Calculated properties

We ran r2SCAN+rVV10 on Ti2Pt2InSb (I-42d, No. 122) (remark: doubtful: it includes the strain energy of another functional's geometry) and found that its formation energy from the elements is -0.88 eV atom⁻¹.
When Lu2ScInO (P4/mmm, No. 123) (cell parameters taken from Y2ScInO) is calculated with hybrid DFT (HSE06), the theoretical bandgap energy is 0.00 eV.
When V3ZrS5Te3 (P3m1, No. 156) (cell parameters taken from Hf3ZrS5Te3) is calculated with r2SCAN+D3(BJ), the electronic density of states near the Fermi level (within about 0.4 eV) is 0.606 states/eV per atom, the spin polarization ratio near the Fermi energy is 71.67 % and the highest spin moment of any atom is 1.623 μB.
When chalcopyrite CuInTe2 (uniaxial strain ε = -3% along [100]) is calculated with r2SCAN+SOC, the volume per atom is 30.1 Å³ per atom. When unstrained CuInTe2 (I-42d) is measured, the volume is 29.33 Å³/atom (diffraction).
When Sc5C3N (P63mc, No. 186) ([0001]–[1-100] shear strain: +4.5%) is calculated with hybrid DFT (HSE06), the theoretical bandgap energy is 0.65 eV.
We ran WC on Cu3AuIn8 (Pm-3m, No. 221) (remark: doubtful: it includes the strain energy of another functional's geometry) and found that its enthalpy of mixing ΔH_mix from the Fm-3m end members AuIn2 and CuIn2 is 0.192 meV/atom.
We ran DFT (PBEsol) on Pb2Si3 (C2/m) (remark: metallic, and in good metals electrons carry most of the heat; the lattice part leaves out scattering by electrons, so may be too high) and found that its lowest optical phonon frequency at Γ (imaginary shown as negative) is 35.89 cm-1, its Tr(κ_L)/3 at 300 K is 4.876 W/mK and its average κ_L at 300 K (isotopically pure) is 4.913 W/mK.
We ran hybrid DFT (HSE06) on Pb2BiSbSe5 (Cm, No. 8) and found that its theoretical minimum direct band gap is 1.011 eV.
When In2AlP2As (Cm, No. 8) (at p = 1 GPa) is calculated with hybrid DFT (HSE06) (remark: without LO-TO splitting), the highest Γ-point phonon frequency is 417 cm-1.
When ZrAl (P4/mmm, No. 123) is calculated with hybrid DFT (HSE06) (remark: doubtful: it includes the strain energy of another functional's geometry), the formation energy from the elements is -0.50 eV atom⁻¹. When ZrAl (Cmcm) is measured, the formation enthalpy is -106 kJ/mol (Knudsen effusion).
We ran DFT (PBEsol) on Ti3CuN (P63/mmc, No. 194) and found that its B_0 is 155 GPa.
When TaW3CN3 (Pmm2, No. 25) (cell parameters taken from VW3CN3) is calculated with DFT (PBEsol), the electron-phonon coupling constant λ is 0.625 and the mean free path of electrons at 300 K is 6.444 nm.